1. BaO₂Sn in No. 99: optB88-vdW (remark: without LO-TO splitting) top optical phonon 297 cm-1
2. N₃Sc₂Y in No. 164: DFT (PBE) (remark: doubtful) elastic constant C44 134.9 GPa, Poisson's ratio (Hill average) 0.199, longitudinal speed of sound in a polycrystal 8.659 km/s, transverse speed of sound in a polycrystal 5.309 km/s, elastic Debye temperature 750.8 K
3. S₅SbTa in No. 63: MACE-MPA-0 (machine-learned potential) (remark: without LO-TO splitting) top optical phonon 413 cm-1
4. In2GeHfO7 in Cm: r2SCAN meta-GGA (remark: doubtful) hole mass (harmonic mean over directions) 2.215 m_e
5. AgCuNiSn in No. 25: PET-OMat-S (machine-learned potential) (remark: doubtful: it relaxed to a cell whose proportions differ from the given one's by over 8%; without LO-TO splitting) top optical phonon 213 cm-1
6. Pt₃S₃SeTe₂, sheet: r²SCAN+rVV10 (remark: doubtful) electron affinity 3.96 eV
7. ordered Hf₀.₂₅Zr₀.₇₅O₂ in No. 21, biaxial ε_∥ = +1.5%, (001) plane: r2SCAN meta-GGA mean electron mass 0.69 m_e
8. AlBiO3 in R-3: HSE06@PBE calculated smallest direct gap 4.502 eV
9. F₃HgRb in No. 221, +3% (001) biaxial strain, out-of-plane dimension fixed: DFT-LDA calculated smallest direct gap 2.061 eV
10. Cd3SSeTe in Cm: DFT (PBE) lattice constant a 22.99 Å, lattice constant b 4.416 Å, lattice constant c 7.653 Å, density 5.219 g/cm³, mean distance to the nearest neighbour 2.648 Å, β of the conventional cell 109.4 °
11. Ga₂Se₃ in No. 178: PET-OMAD-S (machine-learned potential) energy of formation -0.53 eV/atom; vs expt.: Ga2Se3 (cubic, F-43m): formation enthalpy = -408.8 kJ/mol (298 K)
12. CrVO4-type PVO4 in Cmcm: r²SCAN+D3(BJ)-ATM (remark: not the ground state) energy of formation -2.56 eV/atom
13. B2 ScAl in Pm-3m, +2.4% biaxial strain in the (001) plane: DFT-LDA density of states within about 0.2 eV of the Fermi level 0.411 states/eV per atom, mean Fermi velocity 4.283 10⁵ m/s, energy relative to the unstrained cell 4.501 meV/atom, mean in-plane stress, positive in tension 1.793 GPa
14. ordered Mg₀.₅Cd₀.₅Ga₂O₄ in No. 216, biaxial ε_∥ = +2%, (001) plane: HSE06@PBE calculated band gap 3.45 eV
15. CaGa2 in P63/mmc, at 0.5 GPa: DFT (PBE) lattice constant a 4.508 Å, lattice constant c 7.341 Å, density 4.615 g/cm³, mean distance to the nearest neighbour 2.791 Å, shortest distance from Ca to its first shell of neighbours 3.011 Å, longest distance from Ca to its first shell of neighbours 3.671 Å; vs expt.: CaGa2 (P63/mmc) at ambient pressure: a = 4.471, c = 7.392 Å (Guinier powder XRD)
16. rhombohedral NaNbO₃ in No. 161: r2SCAN meta-GGA density 4.559 g/cm³, mean distance to the nearest neighbour 1.986 Å, lattice constant a 5.482 Å, lattice constant c 13.76 Å, shortest distance from Nb to another atom 1.887 Å; vs expt.: a = 5.486, c = 13.73 Å (84 K, diffraction); NaNbO3 (lueshite, Pbcm): density = 4.44 g/cm³